Formula & Space group & Case & Functional & Remark & Result & observed \\
\hline
trigonal Ag6 Al1 Co5 & P3m1, no. 156 & - & BLYP & - & magnetization M 0.71 μB/atom & - \\
trigonal Al1 B1 N2 & P3m1, no. 156 & at 8 GPa & LDA & without LO-TO splitting & maximum zone-center phonon frequency (no LO-TO splitting) 1062 cm-1 & - \\
rhombohedral Na1 Nb1 O3 & R3m, no. 160 & - & HSE06 & - & calculated lowest direct bandgap 4.735 eV & Na1 Nb1 O3 (Pbcm): smallest direct gap = 4.45 eV (295 K, spectroscopic ellipsometry) \\
rhombohedral C & R$\bar{3}$m, no. 166 & +1% biaxial strain in the (0001) plane & rev-vdW-DF2 & - & cell volume per atom 9.1 Å³ per atom & unstrained C (Fd-3m): volume = 5.67 Å³/atom (diffraction) \\
tetragonal ordered InAs$_{0.5}$Sb$_{0.5}$ & P$\bar{4}$m2, no. 115 & - & PBE & - & cell volume per atom 25.9 Å³ per atom & - \\
PbPd2O3 & Cmmm & at 4 GPa & r2SCAN & - & average DOS within approximately ±0.2 eV of the Fermi level 0.559 states/eV per atom & - \\
alpha′-Ag$_{3}$In & - & +3% uniaxial strain along [001] & r2SCAN & doubtful: the k-mesh, or the interpolation on it, may be too coarse & cell volume per atom 18.4 Å³ per atom & unstrained Ag3In (Pm-3m): volume = 17.79 Å³/atom (diffraction) \\
β-tridymite SiO2 & P63/mmc & +1.6% biaxial strain in the (10-10) plane & non-SCC DFTB (tight binding) & - & cell volume per atom 16.5 Å³ per atom & unstrained SiO2 (P63/mmc): volume = 15.23 Å³/atom (diffraction) \\